Computed values

According to optB86b-vdW, BaV2O5(SeO3) (Pnma) has a lattice constant a of 13.886 Å, a lattice constant b of 5.395 Å and a lattice constant c of 8.968 Å. In the lab, it shows a = 13.929, b = 5.379, c = 8.985 Å (296 K, diffraction, on the paper's own axes).
At the r2SCAN level, FeSi-type OsSi (P213) shows a lattice constant a of 4.761 Å. In experiments on it, a = 4.729 Å.
According to r2SCAN, chalcopyrite-type ZnGeP2 has a lattice constant a of 5.450 Å and a lattice constant c of 10.734 Å. Experimentally, it has a = 5.465 Å.
According to LDA, CsSCN (Pnma) has a lattice constant a of 7.658 Å, a lattice constant b of 6.026 Å and a lattice constant c of 8.108 Å. Experiment gives CsSCN (Pnma) a = 7.978, b = 6.332, c = 8.332 Å (diffraction, on the paper's own axes).
At the LAK level, helvine (Be3Mn4Si3O12S) shows a lattice constant a of 8.302 Å. In experiments on it, a = 8.25 Å (helvine).
According to revTPSS, YCu2 (Imma) has a lattice constant a of 4.252 Å, a lattice constant b of 6.752 Å and a lattice constant c of 7.207 Å. Experiment gives YCu2 (Imma) a = 4.308, b = 6.891, c = 7.303 Å (diffraction, on the paper's own axes).
According to LAK, ottemannite Sn2S3 (Pnma) has a lattice constant a of 9.375 Å, a lattice constant b of 3.814 Å and a lattice constant c of 14.736 Å. In the lab, it shows a = 8.864, b = 3.747, c = 14.02 Å (diffraction, on the paper's own axes).
According to optB86b-vdW, B2 RhAl has a lattice constant a of 2.987 Å. When RhAl (Pm-3m) is measured, a = 2.986 Å (CsCl type).